First-principles data

Ba3Te2O9 (No. 194) by r2SCAN+rVV10 → ΔH_f -2.24 eV/atom
AlB2-type MgB2 (P6/mmm) by r2SCAN+rVV10 → ΔH_f -0.19 eV/atom; vs measured: formation enthalpy = -55.66 kJ/mol, or -0.1923 eV/atom (calorimetry)
CuTaO3 (No. 167) by r²SCAN → ΔH_f -2.23 eV/atom
CaBi2Se4 (Pm), no spin by r²SCAN → ΔH_f -0.93 eV/atom